Calculated properties

Sr6SnO8 (strontium tin oxide) in Fm-3m
functional: HSE06, with a core hole and no reference
mean O 1s core-level binding energy from HSE06 core-hole calculations: 525.87 eV

tin monoselenide in Pnma
functional: Boltzmann equation in r²SCAN+rVV10
wave-like tunneling fraction of the lattice thermal conductivity at 300 K from the Boltzmann transport equation with r2SCAN: 4.00 %
lattice thermal conductivity along the least conductive direction at 300 K (BTE, r2SCAN): 0.93 W/m·K
⟨Γ/ω⟩ (phonon BTE, r2SCAN, 300 K): 1.80 %
isotropic average of the lattice thermal conductivity tensor at 300 K (Boltzmann transport, r2SCAN meta-GGA): 1.75 W/m·K
measured: thermal conductivity 1 W/(m K) (polycrystal, 95% dense, 295 K, laser flash)

Pu1 Sb1 Te1 in P4/nmm
functional: Meep, on r²SCAN
wire-grid PER at 365 nm: 25.2 dB
WGP transmittance at 365 nm: 66 %

B10 Cs2 Na2 O17 in C2/c
functional: r2SCAN
formation enthalpy: -2.57 eV atom⁻¹

BiFeO (bismuth iron oxide) in P2/c
functional: r²SCAN+rVV10, with independent particles
k_film(365 nm): 2.36
real part of the film's complex refractive index at 365 nm: 1.10

tetrapalladium sulfide in P-421c
functional: revTPSS
net spin moment: 0.00 μB per atom

Li-Ba-Ag-Bi compound Li3Ba2AgBi4 in P-4m2
functional: r²SCAN+rVV10
incompressibility: 38 GPa

CdAuO2 (cadmium gold oxide) in P-1
functional: HSEsol
high-frequency dielectric constant ε∞: 5.67
frequency of the softest optical mode at the Brillouin-zone center: 89 cm-1
ω_max(Γ) with LO–TO splitting: 724 cm-1

MgMnTe2 in P-4m2
functional: r2SCAN
maximum local magnetic moment: 4.38 Bohr magnetons
Js: 0.00 T
lowest energy among non-FM spin configurations, referenced to FM: -54 meV per magnetic atom

BaCdO2 (barium cadmium oxide) in Pnma
functional: a thermal average over PBEsol's bands (fitted to HSE06's)
HSE06 conductivity effective mass of electrons: 0.347 m₀

Cu1 Er2 Ge4 O12 in P-1
functional: r2SCAN
incompressibility: 103 GPa

Cu2Ta2O7 in P-1
functional: Boltzmann equation in r²SCAN+U
remark: without scattering by spins
lattice thermal conductivity anisotropy κ_max/κ_min at 300 K (r2SCAN+U, BTE): 2.05
κ_lat along the lowest-conductivity axis (T = 300 K, BTE, r²SCAN+U): 1.46 W/m·K
κl,avg (300 K, phonon BTE, r2SCAN+U): 2.11 W/m·K
average κ_lat (r2SCAN+U, 300 K, grain size 50 nm): 1.6 W/m·K

Cd1 Ge1 Li2 Te4 in I-42m
functional: r²SCAN+rVV10 with the gap of HSE06, with independent particles
max. principal optical refractive index extrapolated to zero photon energy: 2.69
single-oscillator energy E0: 4.1 eV

CaF2 in Pnma
functional: r2SCAN
formation enthalpy: -4.21 eV atom⁻¹
measured: CaF2 (Fm-3m): formation enthalpy -290 kcal/mol (298 K)

1T-titanium ditelluride in P-3m1
functional: Meep, on r²SCAN
wire-grid PER at 248 nm: 19.4 dB
WGP transmittance at 248 nm: 42 %

(110) Cl1 Mo1 O4 Tb1 surface in C2/m
functional: r2SCAN
specific surface energy: 0.50 J/m²

AuSe2 in P21/c
functional: HSE06
theoretical Eg (direct): 1.26 eV
mass density: 6.69 g/cc
E_hull (compound itself excluded from the hull): 119 meV/atom

SrAg2Se2 (strontium silver selenide) in P-3m1
functional: r2SCAN
atomic volume: 24.8 Å3/atom

(111) cubic Laves phase CaPt2 surface
functional: r2SCAN
specific surface energy: 1.40 J/m²

K2Zn3GeP4 in Cm
functional: r²SCAN+rVV10
atomic volume: 21.6 Å3/atom

Ge1 Sc5 Se5 in C2/m
functional: PBEsol
resistivity of a square wire of width 8 nm at 300 K: 44.5 μΩ cm

Y5HfN4 (yttrium hafnium nitride) in C2/m
functional: r2SCAN
formation enthalpy: -1.49 eV atom⁻¹

Zr-Mo-Al compound ZrMo2Al4 in I4/mmm
functional: anisotropic Eliashberg theory in r²SCAN
Tc (anisotropic Eliashberg, r2SCAN, any SOC correction included): 0.0 K

Ca3Ge2P4 in P21/c
functional: r2SCAN
r2SCAN electronic dielectric constant: 9.26